First-principles data

| crystal | symmetry | system | functional | remark | result | lab value |
|---|---|---|---|---|---|---|
| SrH$_2$S$_2$ | #164 | neutral hydrogen vacancy, 45-site supercell | r2SCAN+rVV10 | doubtful: differences from other cells or methods may come from unequal k-meshes, smearings or other settings | maximum spin magnetic moment on a single atom 0.759 Bohr magnetons | - |
| CsUAgSe3 | Cmcm | (110) surface, 4.0 Å film | hybrid DFT (HSE06) | - | maximum spin magnetic moment on a single atom 2.029 Bohr magnetons | - |
| Rb2PuCl6 | P-3m1 | (10-10) surface, 6.3 Å film | DFT-PBEsol | - | maximum spin magnetic moment on a single atom 3.939 Bohr magnetons | - |
| spinel Yb$_2$MnS$_4$ | - | neutral ytterbium vacancy, 28-site supercell | DFT-PBEsol | - | maximum spin magnetic moment on a single atom 3.434 Bohr magnetons | - |
| NiAsO$_4$(110) slab | #109 | film 13.2 angstroms in thickness | r2SCAN+rVV10 | - | maximum spin magnetic moment on a single atom 1.001 Bohr magnetons | - |
| beta-Sr2SiO4 | P21/c | Ir substituting for Si, 1 in 4 | r2SCAN+rVV10 | doubtful: the result may have an error that comes from the set-up or the analysis | maximum spin magnetic moment on a single atom 1.300 Bohr magnetons | - |
| RbRuF$_6$ (rubidium hexafluororuthenate(V)) | #166 | (11-20) surface plane, film 7.8 angstroms in thickness | DFT-PBEsol | - | maximum spin magnetic moment on a single atom 1.707 Bohr magnetons | - |
| Ti$_4$SnTe$_8$ | #216 | - | HSEsol | - | maximum spin magnetic moment on a single atom 0.516 Bohr magnetons | - |
| Ca$_3$Gd$_4$O$_9$ | #146 | - | DFT-PBEsol | - | maximum spin magnetic moment on a single atom 6.838 Bohr magnetons | - |
| Fe$_2$Ga$_2$S$_5$ | #194 | freestanding sheet, 1-layer | hybrid DFT (HSE06) | not the ground state | maximum spin magnetic moment on a single atom 3.634 Bohr magnetons | - |
| Mg$_2$Ga$_2$AlVS$_6$Se$_2$ | #8 | - | DFT (r2SCAN) | - | maximum spin magnetic moment on a single atom 1.849 Bohr magnetons; median optical transition energy 6.181 eV; mixing enthalpy with respect to Cm MgGaAlS$_3$Se and Cm MgGaVS$_3$Se -0.846 meV atom⁻¹ | - |
| LaMnF$_5$ | #15 | neutral fluorine vacancy (next to 1 La and 1 Mn), 28-site supercell | DFT (LDA) | not the ground state | maximum spin magnetic moment on a single atom 4.865 Bohr magnetons | - |
| GdInO3 | Pnma | (100) surface, 8.8 Å film | v2-sregTM | - | maximum spin magnetic moment on a single atom 6.797 Bohr magnetons | - |
| KUF$_6$(11-20) slab | #148 | film 7.7 angstroms in thickness | EV93 | - | maximum spin magnetic moment on a single atom 1.073 Bohr magnetons | - |
| CrN (chromium nitride) | #139 | - | hybrid DFT (HSE06) | - | maximum spin magnetic moment on a single atom 2.698 Bohr magnetons | CrN (NaCl type): ordered moment 2.4 μB (for Cr, low temperature, neutron diffraction) |
| HfZrMoO$_6$ | #1 | - | hybrid DFT (HSE06) | - | maximum spin magnetic moment on a single atom 1.730 Bohr magnetons | - |
| CrI$_3$ (chromium triiodide) | #162 | - | rVV10 | - | maximum spin magnetic moment on a single atom 3.015 Bohr magnetons | CrI3 (R-3): ordered moment 3 μB (for Cr, 4 K, neutron powder diffraction) |
| FeRhS$_4$(010) slab | #14 | film 11.0 angstroms in thickness | hybrid DFT (HSE06) | - | maximum spin magnetic moment on a single atom 1.038 Bohr magnetons | - |
| PuOBr (plutonium oxybromide) | #129 | - | PBEsol+SOC | - | maximum spin magnetic moment on a single atom 4.644 Bohr magnetons; maximum on-site orbital magnetic moment (absolute value) 2.727 Bohr magnetons | - |
| Ba$_2$CuSi$_2$O$_7$ | #113 | - | r2SCAN0 | - | maximum spin magnetic moment on a single atom 0.821 Bohr magnetons | - |
| La$_3$FeAl$_2$O$_9$ | #164 | - | DFT-PBEsol | - | maximum spin magnetic moment on a single atom 3.856 Bohr magnetons | - |
| K$_3$Ni$_2$F$_7$ | #139 | - | r2SCAN+rVV10 | not the ground state | maximum spin magnetic moment on a single atom 1.772 Bohr magnetons | - |
| Ni2P2O7 | C2/m | (110) surface, 14.9 Å film | sX-LDA | not the ground state | maximum spin magnetic moment on a single atom 1.855 Bohr magnetons | - |
| SrVZnF$_6$(11-20) slab | #149 | film 8.1 angstroms in thickness | r2SCAN+rVV10 | - | maximum spin magnetic moment on a single atom 2.425 Bohr magnetons | - |